Q: What does PET-OMat-S (machine-learned potential) give for Cu2ThK2S4 (C2/m) (biaxial ε∥ = +1%, (100) plane)?
A: The volume is 24 Å3/atom.

Task: estimate the r²SCAN result for SnNi3 (I4/mmm) (biaxially strained by -3% in the (110) plane, cell otherwise fixed).
Answer: lowest zone-centre optic mode frequency (negative when imaginary) 182.9 1/cm

Task: estimate the Stillinger-Weber (force field) result for HgCd2S2Se (Imm2).
Answer: bulk modulus B 59 GPa

Q: What does vdW-DF2 give for lead(II) metavanadate (C2/m)?
A: The computed lowest direct bandgap is 1.917 eV.
In experiments on PbV2O6 (Pnma), the band gap is 2.6 eV.

Q: What does PBEsol give for MgScZr (P3m1)?
A: The bulk modulus B is 60 GPa.

Q: What does SOGGA11 give for InAlN2 (P-4m2) ([100] axis strained uniaxially by +3%) (remark: without LO-TO splitting)?
A: The highest Γ-point phonon frequency is 620 1/cm.

Q: What does PBEsol on HSE06 bands + spin-orbit coupling give for ZrHfS4 (P-3m1) (biaxial ε∥ = +1.5%, (0001) plane)?
A: The directionally averaged electron mobility at room temperature is 14.15 cm²/(V s), the average electron mobility μe parallel to the strain plane at room temperature is 20.50 cm²/(V s), the μe at room temperature (⊥ strained plane) is 1.463 cm²/(V s), the directionally averaged hole mobility at room temperature is 21.97 cm²/(V s), the average hole mobility in the strained plane at room temperature is 9.294 cm²/(V s) and the hole drift mobility perpendicular to the plane of strain (T = 300 K) is 47.31 cm²/(V s).

Q: What does PET-OMAD-S (machine-learned potential) give for Rb3TeF (Pm-3m) (biaxial ε∥ = +1%, (001) plane)?
A: The strain energy per atom is 0.727 meV/atom and the mean in-plane stress σ∥ (positive = tensile) is 0.344 GPa.